## Pt3PdZn4 (Pmm2), +0.75% biaxial strain in the (001) plane
PBEsol results
D(E) averaged from about 0.2 eV below to about 0.2 eV above EF: 0.233 states/eV per atom
energy difference ΔE with respect to the unstrained lattice: 0.815 meV atom⁻¹
average in-plane normal stress (+ tensile, − compressive): 1.320 GPa

## Hf2S2SeTe (P3m1)
PBE+D3(BJ) results
D(E) averaged from about 0.2 eV below to about 0.2 eV above EF: 0.190 states/eV per atom

## bcc elemental iron (Im-3m), -1.2% strain applied along the [001] axis
PBE results
D(E) averaged from about 0.2 eV below to about 0.2 eV above EF: 0.925 states/eV per atom
mean Fermi velocity ⟨vF⟩: 4.221 10⁵ m/s
spin polarization near the Fermi level: 45.23 %
maximum local spin moment: 2.124 Bohr magnetons
lab value: unstrained Fe (Im-3m): ordered moment = 2.2 μB (for Fe, neutron scattering)

## ditungsten nitride (P-31m), with the lattice vectors of Nb2N
r2SCAN results
D(E) averaged from about 0.2 eV below to about 0.2 eV above EF: 0.565 states/eV per atom

## CoCu3 (Cmmm), +3% uniaxial strain along [100]
rSCAN results
D(E) averaged from about 0.2 eV below to about 0.2 eV above EF: 0.445 states/eV per atom
mean Fermi velocity ⟨vF⟩: 5.004 10⁵ m/s
spin polarization near the Fermi level: -39.58 %
maximum local spin moment: 1.890 Bohr magnetons

## VNiGe2Si2 (F222)
r2SCAN results
D(E) averaged from about 0.2 eV below to about 0.2 eV above EF: 0.719 states/eV per atom

## hafnium molybdenum nitride Hf2MoN3 (P-3m1), under biaxial strain of +2.4% in the (0001) plane, other dimensions fixed
r2SCAN results
D(E) averaged from about 0.2 eV below to about 0.2 eV above EF: 0.469 states/eV per atom
average in-plane normal stress (+ tensile, − compressive): 11.86 GPa

## Ni6BSi2 (P-62m)
PBEsol results
D(E) averaged from about 0.2 eV below to about 0.2 eV above EF: 0.443 states/eV per atom